DFT (PBE) gives trigonal InTlN2 in P3m1 (+1% (10-10) biaxial strain) a calculated band gap of 0.00 eV.
PET-OMat-S (machine-learned potential) predicts that In2AlN2As in P3m1 (remark: doubtful: the cell is unstable against strain in DFT) has an elastic constant C11 of 134.5 GPa, an elastic constant C12 of 69.39 GPa, an elastic constant C13 of 26.17 GPa, an elastic constant C33 of 97.21 GPa and an elastic constant C44 of -21.23 GPa.
WC predicts that rhombohedral InCo4Fe2Si in R-3m has a density of states within about 0.2 eV of the Fermi level of 0.552 states/eV per atom, a spin polarisation near the Fermi level of -29.11 % and a largest spin moment on one atom of 2.788 μB.
DFT (PBE) gives tetragonal Ru2MoTi in P4/mmm a density of states within about 0.2 eV of the Fermi level of 0.781 states/eV per atom and a mean Fermi velocity of 4.235 10⁵ m/s.
DFT (PBE) gives tetragonal TaSbS5 in I4mm a volume of 35.4 Å³/atom.
PET-OMAD-S (machine-learned potential) predicts that orthorhombic In3Sc2YN6 in Imm2 has a bulk modulus of 177 GPa.
DFT (PBE) gives Nd6Mn4Pt12Pd in I4/mmm a lattice constant a of 9.711 Å and a lattice constant c of 9.741 Å.
DFT (PBEsol) predicts that orthorhombic ZrPN3 in Amm2 has a mean electron effective mass of 0.57 m_e.
DFT (PBE) predicts that tetragonal Ni5PtFe6 in P4/mmm (uniaxially strained by +0.8% along [110]) has a density of states within about 0.4 eV of the Fermi level of 0.795 states/eV per atom, a spin polarisation near the Fermi level of -51.74 %, a largest spin moment on one atom of 2.715 μB, an energy relative to the unstrained cell of 0.321 meV/atom and a uniaxial stress, positive in tension of 1.106 GPa.
vdW-DF-cx gives tetragonal zirconium germanate in P4/nbm a mean electron effective mass of 1.00 m_e.
PBE+D3(BJ) gives rhombohedral antimony telluride in R-3m (at a pressure of 4.5 GPa) an elastic constant C44 of 66.62 GPa.
GLLB-SC predicts that tetragonal ZrHf3S8 in I-42m has a calculated band gap of 2.10 eV.
r2SCAN meta-GGA gives hexagonal VLiNBr in P-6m2 (at a pressure of 2 GPa) a net magnetic moment of 0.25 μB/atom.
MACE-MPA-0+D3(BJ) (machine-learned potential) predicts that BiSb3SeTe5 in R3m (-2% biaxial strain in the (0001) plane) has a volume of 30.7 Å³/atom.
DFT (PBE) predicts that tetragonal Ca2AsH in P4/mmm has a bulk modulus of 43 GPa.
DFT (PBEsol) predicts that tetragonal PtRb2H4 in I4/mmm (same cell size and shape as K2PtH4) has a mean distance to the nearest neighbour of 1.974 Å and a mean distance from the Rb site to its 8 nearest neighbours of 2.795 Å.
HSE06 hybrid DFT gives BaSrMn2O5 in Pmc21 (spins ferromagnetic) a net magnetic moment of 0.89 μB/atom.
DFT (PBEsol) predicts that W2SiGe in C2/m (remark: doubtful: it relaxed to a cell whose proportions differ from the given one's by over 8%) has a density of states within about 0.2 eV of the Fermi level of 0.664 states/eV per atom and a mean Fermi velocity of 6.604 10⁵ m/s.
DFT (PBEsol) gives Ni4ZnO5 in Immm a calculated band gap of 0.00 eV.
DFT (PBE) predicts that cubic PbAu2 in Fd-3m has a volume of 22.2 Å³/atom. In experiments on it, the volume is 20.75 Å³/atom (diffraction).
DFT (PBEsol) predicts that a sheet of InS (+1.6% biaxial strain in its plane) has a mean distance to the nearest neighbour of 2.528 Å, a height between the outermost atoms of 5.087 Å, a shortest distance from S to its first shell of neighbours of 2.528 Å and a longest distance from S to its first shell of neighbours of 2.528 Å.
r2SCAN meta-GGA predicts that tetragonal VTiBa2O6 in P4/mmm (uniaxially strained by +1% along [001]) has a net magnetic moment of 0.10 μB/atom.
DFT (PBEsol) gives trigonal Zr3Sr2BaO9 in P-3m1 (same cell size and shape as BaSr2Ti3O9) a calculated band gap of 3.40 eV.
PBEsol+U gives cubic Ru2FeSrO6 in Fm-3m (remark: doubtful) a density of states within about 0.2 eV of the Fermi level of 1.716 states/eV per atom.
MEAM (force field) predicts that Fe3Co2Ni in P4/mmm (-3.6% biaxial strain in the (001) plane, other dimensions held) has an energy relative to the unstrained cell of 43.27 meV/atom and a mean in-plane stress, positive in tension of -18.11 GPa.
DFT (PBE) predicts that monoclinic ScNaSTe in P21/m (Pm configuration, 56% heteroatomic pairs) has a density of 3.812 g/cm³ and a mean distance to the nearest neighbour of 2.772 Å.
HSE03 predicts that orthorhombic Cd2MgSSe2 in Imm2 (-3.6% (001) biaxial strain) has a calculated band gap of 1.84 eV.
DFT (PBE) gives trigonal Ni2CoSi6 in P-3m1 ([1-100], [0001] shear strain component = +4.5%) a density of states within about 0.2 eV of the Fermi level of 0.212 states/eV per atom, an energy relative to the unstrained cell of 5.449 meV/atom and a shear stress of 2.916 GPa.
optB88-vdW gives tetragonal ditantalum silicide in I4/mcm a density of states within about 0.2 eV of the Fermi level of 0.570 states/eV per atom.
MACE-MPA-0 (machine-learned potential) predicts that LuScSi2O7 in C2 (+0.8% biaxial strain in the (010) plane) has an energy relative to the unstrained cell of 1.282 meV/atom and a mean in-plane stress, positive in tension of 2.089 GPa.
rev-vdW-DF2 gives hexagonal FeBN2 in P-6m2 a density of states within about 0.2 eV of the Fermi level of 0.445 states/eV per atom and a mean Fermi velocity of 3.100 10⁵ m/s.
PET-OMAD-S (machine-learned potential) gives orthorhombic TaTiSiGe in Pmm2 (+1.6% (010) biaxial strain) an energy relative to the unstrained cell of 4.102 meV/atom and a mean in-plane stress, positive in tension of 2.680 GPa.